Calculated properties

crystal	symmetry	system	measured	theory	remark	result
Ti3O	R-3c	-	Ti3O (P-31c): volume = 13.72 Å³/atom (diffraction)	PET-MAD-S 1.6 (machine-learned potential)	-	volume 13.6 Å³/atom
Sr2CuZnO4	P4/mmm	-	-	GGA-PBEsol	without LO-TO splitting	highest zone-center phonon frequency 749 cm-1
MgZnO2	P-6m2	+3% biaxial strain in the (10-10) plane, other dimensions held	-	GGA-PBEsol	-	energy relative to the unstrained cell 16.42 meV/atom; mean in-plane stress, positive in tension 8.150 GPa
SiGe	P3m1	+1.5% biaxial strain in the (0001) plane	-	GFN1-xTB (tight binding)	-	lowest optical phonon at the zone centre (negative if imaginary) 49.29 cm⁻¹
SrCa2LaNi	P4/mmm	-	-	MS-B86bl	-	calculated band gap 0.00 eV
BaSr3Ni4Si4	I4mm	at 2 GPa	-	HSEsol+SOC	-	density of states within about 0.4 eV of the Fermi level 0.492 states/eV per atom
ScGa2Al2N5	R3m	+1% biaxial strain in the (0001) plane	-	GGA-PBEsol	-	volume 11.7 Å³/atom
CsVS2	C2/c	-2% uniaxial strain along [010]	-	GGA-PBEsol	without LO-TO splitting	highest zone-center phonon frequency 470 cm-1
Sc2IrGa	Fm-3m	-	-	r²SCAN	without LO-TO splitting	highest zone-center phonon frequency 254 cm-1
CdHg5Te6	P3m1	-0.8% uniaxial strain along [0001]	-	CHGNet 0.3.0 (machine-learned potential)	-	volume 36.8 Å³/atom
Al4PAs3	P-4m2	+1% biaxial strain in the (001) plane	-	PBE0	-	calculated smallest direct gap 2.808 eV
CoPd3	P4/mmm	-2% biaxial strain in the (001) plane	-	CHGNet 0.3.0 (machine-learned potential)	without LO-TO splitting	highest zone-center phonon frequency 157 cm-1
thorium nitride bromide	P4/nmm	-1% biaxial strain in the (001) plane	-	HSE	doubtful: it relaxed to a cell whose proportions differ from the given one's by over 8%; without LO-TO splitting	highest zone-center phonon frequency 623 cm-1
MgCd3HgTe5	R3m	-	-	PET-OMat-S+D3(BJ) (machine-learned potential)	-	lowest optical phonon at the zone centre (negative if imaginary) 14.56 cm⁻¹; mean lattice thermal conductivity at 300 K 1.323 W/(m K); lattice thermal conductivity across the c axis at 300 K 1.533 W/(m K); mean lattice thermal conductivity at 300 K with a single isotope of each element 1.335 W/(m K)
Ca3ZnO	Pm-3m	-	-	HSE	doubtful: it includes the strain energy of another functional's geometry	formation energy -1.20 eV/atom
Zn2TiSnO6	R3	-	-	r2SCAN+rVV10	-	formation energy -2.24 eV/atom